First-principles data

Crystal  Space group  Case  Functional  Remark  Result  observed
hexagonal Na3Sb  P63/mmc  -1.5% biaxial strain in the (0001) plane  PET-OMAD-S (machine-learned potential)  without LO-TO splitting  highest-frequency Γ mode without LO–TO splitting 204 1/cm  -
orthorhombic nickel germanide  -  +3% biaxial strain in the (001) plane, other dimensions held  PBEsol  -  D(E) averaged from about 0.2 eV below to about 0.2 eV above E_F 0.310 states/eV per atom; E(ε) − E(0) 24.57 meV atom⁻¹; direction-averaged in-plane stress σ_ip (positive for tension) 9.429 GPa  -
SbFeO₃  R3m  +0.75% uniaxial strain along [0001]  PBE  -  conduction-band effective mass 3.24 mₑ  -
marcasite FeS2  Pnnm  +0.8% uniaxial strain along [001]  LDA  -  longest Fe bond length in the first coordination shell 2.204 Å; mean transverse normal strain -0.187 %  -
TiSiC2  P63mc  -  LDA  -  unit-cell parameter a 3.201 Å; c-axis lattice parameter 10.18 Å; mass density 3.677 g/cm³; ⟨d_NN⟩ 1.899 Å  -
Ru2FeSi  Fm-3m  -  PBE  -  spin polarization near the Fermi level 51.85 %; ħω_p (directional average) 4.361 eV; ρ_0λ averaged over transport directions 10.50 10⁻¹⁶ Ω m²  -
2H-lead iodide  -  -  GW (G0W0 from PBE)  -  theoretical minimum direct band gap 3.027 eV  band gap = 2.55 eV
Au₂In  P6₃/mmc  at 15 GPa  r2SCAN  -  cell volume per atom 17.3 A^3/atom  -
HfTi₂V₃N₆  C2/m  +1% uniaxial strain along [001]  GFN1-xTB (tight binding)  doubtful: it relaxed to a cell whose proportions differ from the given one's by over 8%  cell volume per atom 8.5 A^3/atom  -
cadmium oxide (CdO)  P6₃/mmc  -  PBEsol  -  Hill shear modulus 30.21 GPa; VRH-averaged elastic modulus E 84.51 GPa; elastic stiffness c11 190.4 GPa; elastic stiffness c12 106.1 GPa; elastic stiffness c13 96.82 GPa; elastic stiffness c33 288.5 GPa  -
WMoS₄  -  two-dimensional crystal, +0.5% biaxial strain in its plane  GLLB-SC  -  hole effective mass (harmonic mean over directions) 2.005 mₑ  -
MgCdS₁₀  C2/m  -  PBE+D3(BJ)  -  conduction-band effective mass 0.69 mₑ  -
MoVS₂Se₂  P3m1  -  PBEsol  -  theoretical bandgap 0.00 eV  -
CdZnSe2  P3m1  -  PBEsol  -  bulk elastic modulus 57 GPa  -
ScBN2  R-3m  -  r2SCAN+D3(BJ)-ATM  -  cell volume per atom 8.3 A^3/atom  -
A15 Nb3Si  Pm-3n  -  r2SCAN  -  D(E) averaged from about 0.2 eV below to about 0.2 eV above E_F 1.264 states/eV per atom  -
K₃TaO₈  I4̄2m  -1.5% biaxial strain in the (001) plane  r2SCAN  without LO-TO splitting  highest-frequency Γ mode without LO–TO splitting 904 1/cm  unstrained K3TaO8 (I-42m): highest zone-centre phonon = 833 cm⁻¹ (powder, room-temperature Raman)
rocksalt scandium nitride  Fm3̄m  -3% biaxial strain in the (001) plane  PBEsol  -  D(E) averaged from about 0.2 eV below to about 0.2 eV above E_F 0.037 states/eV per atom; E(ε) − E(0) 34.43 meV atom⁻¹; direction-averaged in-plane stress σ_ip (positive for tension) -17.44 GPa  -
niobium dioxide (NbO₂)  I4₁/a  -  MACE-MPA-0 (machine-learned potential)  -  cell volume per atom 12.2 A^3/atom  -
manganese monosilicide (MnSi)  P6₃/mmc  started as wurtzite  LDA  -  D(E) averaged from about 0.2 eV below to about 0.2 eV above E_F 1.030 states/eV per atom; average v_F 2.361 10⁵ m/s; spin polarization near the Fermi level -0.39 %; largest on-site spin moment 1.600 μ_B  MnSi (B20, P213): ordered moment = 0.4 μB (for Mn, approximate, low-temperature helical phase)
Ti3SiC4  P-43m  on the lattice of Sn3SiC4  r2SCAN  -  ⟨d_NN⟩ 2.069 Å; ⟨d_NN⟩ (Ti site, 4-fold coordination) 2.137 Å  -
Nb₂Ru₃Co₃  P4̄m2  -  RPBE  -  D(E) averaged from about 0.2 eV below to about 0.2 eV above E_F 1.086 states/eV per atom  -
InGaSbAs₃  P3m1  -  r2SCAN+D3(BJ)  doubtful: it includes the strain energy of another functional's geometry  formation energy -0.04 eV per atom  -
YInGa2N4  Pmmm  -  PBEsol  -  unit-cell parameter a 3.226 Å; unit-cell parameter b 4.594 Å; c-axis lattice parameter 6.352 Å; mass density 7.040 g/cm³; ⟨d_NN⟩ 2.253 Å; shortest Y–neighbor distance in the first coordination shell 2.295 Å  -